{"compound": "Y₂TaNb₃Ge₄", "space_group": "No. 21", "method": "DFT-PBEsol", "remark": "doubtful: it relaxed to a cell whose proportions differ from the given one's by over 8%", "volume [Å³/atom]": 19.0}
{"compound": "Nb₅WMn₄", "space_group": "No. 123", "system": "(101) slab, thickness t = 12.0 Å", "method": "DFT-PBEsol", "net magnetic moment [μB/atom]": 0.32}
{"compound": "Ag2H2F5", "space_group": "Immm", "system": "(100) surface, 7.1 Å film", "method": "hybrid DFT (HSE06)", "calculated smallest direct gap [eV]": 1.159}
{"compound": "RbInPo", "space_group": "No. 63", "method": "DFT-PBEsol", "volume [Å³/atom]": 40.8}
{"compound": "RaAg2SnS4", "space_group": "I222", "method": "HSE12s", "mean electron effective mass [m_e]": 0.28}
{"compound": "alpha-vanadium(V) oxide", "method": "r2SCAN+D3(BJ)-ATM", "calculated band gap [eV]": 2.13, "expt.": "optical gap 2.3 eV (orthorhombic layered (Pmmn), single crystal, 300 K, transmission EELS)"}
{"compound": "CaCoMnGe₂", "space_group": "No. 119", "system": "(100) slab, thickness t = 3.9 Å", "method": "PBEsol+DMFT", "largest lasting moment of a d shell in the paramagnet [μB]": 3.436, "largest instantaneous moment of a d shell [μB]": 3.592}
{"compound": "Cs₂PtHgBr₆", "space_group": "No. 139", "system": "(100) slab, thickness t = 15.6 Å", "method": "DFT-PBEsol", "ionization energy [eV]": 5.58}
{"compound": "Zr₄InSiC₂", "space_group": "No. 187", "system": "neutral Si_{In} center, 32-atom supercell", "method": "DFT-PBEsol", "density of states within about 0.4 eV of the Fermi level [states/eV per atom]": 0.349}
{"compound": "Mo3SnS4Se4", "space_group": "P3m1", "system": "P substituting for S (site 2 of 4), 1 in 12", "method": "hybrid DFT (HSE06)", "remark": "doubtful: it includes the strain energy of another functional's geometry", "substitution energy [eV]": 1.48}
{"compound": "BaIrO5", "space_group": "P-1", "system": "(001) surface, 13.2 Å film", "method": "hybrid DFT (HSE06)", "remark": "doubtful", "calculated band gap [eV]": 0.42}
{"compound": "SrCaCu2As2", "space_group": "P-3m1", "method": "hybrid DFT (HSE06)", "formation energy [eV/atom]": -0.95}
{"compound": "CaPtCuGa₂", "space_group": "No. 129", "system": "(100) slab, thickness t = 8.5 Å", "method": "r2SCAN+SOC", "remark": "doubtful: it includes the strain energy of another functional's geometry", "surface energy [J/m2]": 1.11}
{"compound": "TaNb₆", "space_group": "No. 139", "method": "DFT-PBEsol", "volume [Å³/atom]": 17.5}
{"compound": "BaPtAl₆", "space_group": "No. 123", "system": "neutral Pt_{Al} center (5-fold site), 32-atom cell, chemical potentials of the pure elements", "method": "DFT (r2SCAN)", "formation energy [eV]": -1.98}
{"compound": "HfNi₃Zn₂", "space_group": "No. 164", "system": "In_{Zn} center (next to 3 Hf, 8 Ni and 3 Zn), 1 in every 12 substituted", "method": "DFT (r2SCAN)", "density of states within about 0.4 eV of the Fermi level [states/eV per atom]": 0.572}